Calculated properties

Within DFT (PBE), Ga2CS (P3m1) ((0001) in-plane biaxial strain of +2%) (remark: doubtful) is found to have an atomic volume of 17.4 A^3/atom. zirconium oxide (Zr3O) (P6322) (under uniaxial strain of -0.5% in the [11-20] direction) was studied in DFT (PBEsol), where its atomic volume equals 17.4 A^3/atom. Experimentally, unstrained Zr3O (R-3c) has a volume of 17.83 Å³/atom (diffraction). hexagonal close-packed lithium metal was studied in r²SCAN+D3(BJ), where its atomic volume equals 20.2 A^3/atom. Experimentally, it has a volume of 21.34 Å³/atom (78 K, diffraction). Within DFT (PBEsol), zirconium tantalum niobium nitride (ZrTa2Nb2N5) (R-3m) is found to have an atomic volume of 10.7 A^3/atom. Within r2SCAN meta-GGA, zinc-blende gallium antimonide is found to have an atomic volume of 28.9 A^3/atom. Within DFT (PBEsol), intermetallic CdIn (Pmmn) ((001) in-plane biaxial strain of -4.5%) is found to have an atomic volume of 22.9 A^3/atom. Within SevenNet-l3i5+D3(BJ) (machine-learned potential), ScAgS2 (R3m) is found to have an atomic volume of 20.3 A^3/atom. Within PW91, Hg4TeSe2S (P-42m) is found to have an atomic volume of 31.8 A^3/atom. SnGe7SSe7 (Pm) (under uniaxial strain of +0.75% in the [001] direction) was studied in rVV10, where its atomic volume equals 25.3 A^3/atom. Within r2SCAN meta-GGA, TeSe3 (P4/mmm) is found to have an atomic volume of 24.9 A^3/atom. Within EAM (force field), intermetallic CoAgCu2 (P4/mmm) is found to have an atomic volume of 13.4 A^3/atom. Within MS2, Pb2SeTe (R-3m) is found to have an atomic volume of 30.9 A^3/atom. intermetallic Zr3Tl (Pm-3n) was studied in r2SCAN meta-GGA, where its atomic volume equals 22.5 A^3/atom. KSrCO3F (P-6m2) ((11-20) in-plane biaxial strain of +3%) was studied in DFT (PBEsol), where its atomic volume equals 16.5 A^3/atom. In the lab, unstrained KSrCO3F (P-6m2) shows a volume of 16.07 Å³/atom (293 K, diffraction). Within DFT (PBEsol), cerium zirconium oxide (Ce3ZrO8) (C2/m) ((100) in-plane biaxial strain of -0.75%) is found to have an atomic volume of 12.4 A^3/atom. Within DFT (PBE), luzonite-type In3GaAs4 (P-43m) is found to have an atomic volume of 28.3 A^3/atom. Ca2Hg3Sn (R-3m) was studied in SevenNet-0 (machine-learned potential), where its atomic volume equals 27.4 A^3/atom. SnMgSTe (R3m) ((0001) in-plane biaxial strain of -1.5%) was studied in r²SCAN+rVV10, where its atomic volume equals 25.2 A^3/atom. Within PBE+U, lithium chromium iron oxide (Li5Cr2Fe5O12) (C2) is found to have an atomic volume of 9.6 A^3/atom. Within DFT (PBEsol), Al2PAs (R3m) ((0001) in-plane biaxial strain of -1%) is found to have an atomic volume of 21.3 A^3/atom. B4 magnesia was studied in SevenNet-l3i5 (machine-learned potential), where its atomic volume equals 12.2 A^3/atom. When MgO (Fm-3m) is measured, the volume is 9.35 Å³/atom (300 K, diffraction). palladium diselenide (PdSe2) (Pa-3) was studied in rVV10, where its atomic volume equals 21.2 A^3/atom. In experiments on PdSe2 (Pbca), the volume is 21.20 Å³/atom (diffraction). CeOTe (P3m1) was studied in PET-OMat-S (machine-learned potential), where its atomic volume equals 25.4 A^3/atom. Within PET-OMAD-S (machine-learned potential), HfTiCSi (Pmn21) ((001) in-plane biaxial strain of -2.4%) is found to have an atomic volume of 12.7 A^3/atom.